DFT results

We ran PET-OMat-S+D3(BJ) (machine-learned potential) on In5BN6 (P31m) and found that its K0 is 146 GPa.

We ran revTPSS on a free-standing 2D crystal of WMoO6 (biaxially strained in plane by -1.5%) (remark: doubtful) and found that its E_vac − E_CBM is 7.14 eV.

When HfMoO5 (Pm) (ε_[100] = -3%, uniaxial) is calculated with HSE06@PBE, the computed band gap is 1.88 eV.

When K6O2BrI (P4/mmm) is calculated with PBE (remark: without LO-TO splitting), the maximum zone-center phonon frequency (no LO-TO splitting) is 297 cm^-1.

We ran PBE+D3(BJ) on TaWMo2Se8 (P-6m2) (-2.4% biaxial strain in the (0001) plane) and found that its DOS within ~0.4 eV of EF is 0.230 states/eV per atom, its strain energy is 16.95 meV atom⁻¹ and its mean in-plane stress (negative in compression) is -5.701 GPa.

We ran PBE on HfNb6N7 (R-3m) and found that its DOS within ~0.4 eV of EF is 0.444 states/eV per atom.

When HfPtS4 (P2/m) (uniaxially strained by +3% along [100], zero transverse strain) is calculated with PBE+D3(BJ), the average nearest-neighbour interatomic distance is 2.444 Å, the shortest Pt nearest-neighbour distance is 2.418 Å and the maximum distance from Pt to its first-shell neighbors is 2.439 Å.

We ran r2SCAN on AgAl (Cmmm) and found that its a-axis length is 2.884 Å, its unit-cell parameter b is 5.046 Å, its c is 4.601 Å, its ρ is 6.687 g/cm³, its average nearest-neighbour interatomic distance is 2.715 Å and its smallest separation between any silver atom and another atom is 2.715 Å.

When GaAlN2 (Pmc2_1) is calculated with PBE, the static relative permittivity is 9.7.

We ran r2SCAN on HgInGaSe4 (Aem2) and found that its computed minimum vertical band gap is 0.744 eV.

When PbSi3C2Ge2 (P3m1) is calculated with GFN1-xTB (tight binding), the DOS within ~0.2 eV of EF is 0.213 states/eV per atom.

We ran HSE06@PBE on KBe2BO3F2 (R32) (ε_[11-20] = +0.8%, uniaxial) and found that its computed minimum vertical band gap is 8.032 eV. Experiment gives unstrained KBe2BO3F2 (R32) an optical gap of 8.45 eV (UV absorption edge).